DFT results

Compound	Symmetry	Case	Method	Remark	Result	experiment
Pnnm InS (010)/Cmcm BaCu₄S₃ (011) interface	-	-	r2SCAN+rVV10	-	work of separation 1.04 J/m²; shortest distance across 2.26 Å; interface dipole 0.850 eV	-
Fm-3m CsH (100)/Immm RbO (001) interface, lattice match 2	-	-	r2SCAN+rVV10	-	work of separation 0.121 J/m²; shortest distance across 2.95 Å; interface dipole -0.469 eV	-
Ga (010)/YVO₄ (110)	-	-	r2SCAN+rVV10	this method failed a lab check: a work of adhesion's change between two substrates	work of separation 0.640 J/m²; work of adhesion (at most twice the metal's surface energy) 0.640 J/m²; contact angle 121 degrees	-
P42/mnm FeF2(110) on P42/mnm MnF2(110)	-	-	r2SCAN+rVV10	-	work of separation 1.47 J/m²; shortest distance across 1.98 Å; interface dipole -0.415 eV	-
chalcopyrite ZnGeP2	I-42d	-	r²SCAN	-	calculated least direct gap 1.62 eV	smallest direct gap 2.39 eV (300 K, reflectance spectra)
Cd₀.₀₆₂₅Mg₀.₉₃₇₅Se–InP heterointerface, strained to Cd₀.₀₆₂₅Mg₀.₉₃₇₅Se (110)	-	-	HSE06 + spin-orbit coupling	-	hole barrier from the first layer into the second -1.34 eV; calculated first layer's gap 3.33 eV; calculated second layer's gap 1.24 eV	-
PtSe2 on ZrNBr	-	-	r2SCAN+rVV10 with HSE06 band edges	-	electron barrier from the lower sheet into the upper 0.339 eV	-
Ir (111)/LiF (001)	-	-	r2SCAN+rVV10	-	spacing 3.01 Å	-
Ima2 Ba₂In₂O₅ (100)/P4/nmm CaHBr (001) heterojunction	-	-	r2SCAN+rVV10 with HSE06 band edges	-	valence offset (film less substrate) 0.959 eV; conduction offset (film less substrate) -2.02 eV	-
Pm-3m LaAlO₃ (110)/Fm-3m LiI (110) interface	-	-	r2SCAN+rVV10	-	work of separation 0.647 J/m²; shortest distance across 1.83 Å; interface dipole -0.346 eV	-
Pm-3m CsPbF₃ (100)/Fm-3m CaO (100) interface	-	-	r2SCAN+rVV10	-	work of separation 0.784 J/m²; shortest distance across 2.30 Å; interface dipole 0.710 eV	-
P6₃/mmc Ti (10-10)/C2/c Pd₅B₂ (100) interface	-	-	r2SCAN+rVV10	-	work of separation 4.50 J/m²; shortest distance across 2.31 Å; contact potential -0.868 eV	-
Fm-3m K₂PtCl₆ (100)/P-42₁m BaS₃ (001) heterojunction	-	-	r2SCAN+rVV10 with HSE06 band edges	-	valence offset (film less substrate) -0.807 eV; conduction offset (film less substrate) -0.334 eV	-
β-Al₁.₂₅Ga₀.₇₅O₃–β-Ga₂O₃ heterointerface, strained to β-Al₀.₅Ga₁.₅O₃ (001)	-	-	a dielectric-dependent hybrid + spin-orbit coupling	-	electron barrier from the first layer into the second -1.14 eV; calculated first layer's gap 6.49 eV; calculated second layer's gap 5.15 eV	-
BaSnS₃ (barium tin sulfide)	Pnma, No. 62	(111) slab	r2SCAN+rVV10	-	surface energy 0.60 J/m²	-
ordered ZnSe₀.₈S₀.₂	R3m, No. 160	-	HSE	-	calculated band gap 2.46 eV	ZnSe0.8S0.2 (P63mc): band gap 2.84 eV (nanostructure, UV-vis absorption edge)
P6/mmm YSi₂ (10-10) on Fm-3m NdN (100)	-	-	r2SCAN+rVV10 with HSE06 band edges	this method failed a lab check: a barrier's change between two metals on one substrate; 4f levels left out	electron barrier -0.263 eV; hole barrier 0.758 eV	-
PbZr on amorphous Al2O3	-	-	r²SCAN	a learned potential made the glass; this method failed a lab check: effective work function on HfO₂	effective work function 4.09 eV	-
P6₃/mmc Mg (0001)/Fm-3m Fe₃Al (111) interface	-	-	r2SCAN+rVV10	-	work of separation 2.34 J/m²; shortest distance across 2.58 Å; contact potential 0.0573 eV	-
P4₂/mnm MoO₂ (100) on Fm-3m HfO₂ (110)	-	-	r2SCAN+rVV10 with HSE06 band edges	this method failed a lab check: a barrier's change between two metals on one substrate	electron barrier 2.60 eV; hole barrier 2.84 eV	-
PtGe on top of GaSb (001)	-	-	r²SCAN	-	interface energy 0.405 J/m²	-
P-1 In₄Sn₃O₁₂ (001)/R-3m NaHoS₂ (0001) interface	-	-	r2SCAN+rVV10	-	work of separation 0.764 J/m²; shortest distance across 2.13 Å; interface dipole 2.54 eV	-
PdIn on top of ZnTe (001)	-	-	r²SCAN	-	interface energy 0.759 J/m²	-
Im-3m K (110)/Pm-3m SrTiO₃ (100) interface	-	-	r2SCAN+rVV10	this method failed a lab check: work of separation	work of separation 1.11 J/m²	-
CaHfO₃–Ba₀.₅Ca₀.₅Sn₀.₇₅Ti₀.₂₅O₃ heterointerface, strained to Ba₀.₅Ca₀.₅Sn₀.₇₅Ti₀.₂₅O₃ (001)	-	-	a dielectric-dependent hybrid + spin-orbit coupling	this method failed a lab check: barrier for electrons	electron barrier from the first layer into the second -1.84 eV	-
P4/mmm TiAl(101) on I4/mcm CuAl2(110)	-	-	r2SCAN+rVV10	-	work of separation 3.10 J/m²; shortest distance across 2.57 Å; contact potential -0.0497 eV	-
MgZr4O9	C2/m	(201) surface	r²SCAN	may be polar	surface energy 1.36 J/m²	-
P4/mmm FeNi(001) on Fm-3m Rh(100)	-	-	r2SCAN+rVV10	-	work of separation 5.21 J/m²; shortest distance across 2.46 Å; contact potential -0.166 eV	-
F-43m InP (110)/Fm-3m LuN (100) interface	-	-	r2SCAN+rVV10	-	work of separation 0.624 J/m²; shortest distance across 2.38 Å; interface dipole 1.26 eV	-
I4/m Nb₅Se₄ (100) on Fm-3m HgF₂ (111)	-	-	r2SCAN+rVV10 with HSE06 band edges	this method failed a lab check: a barrier's change between two metals on one substrate	electron barrier -0.271 eV; hole barrier 2.76 eV	-
I4₁md NbAs (001) on P6₃/mmc BaNiO₃ (11-20)	-	-	r2SCAN+rVV10 with HSE06 band edges	this method failed a lab check: a barrier's change between two metals on one substrate	electron barrier 0.384 eV; hole barrier 2.81 eV	-
P6₃/mmc AuSn (0001)/C2/c GdNbO₄ (010) interface	-	-	r2SCAN+rVV10	this method failed a lab check: work of separation	work of separation 0.287 J/m²	-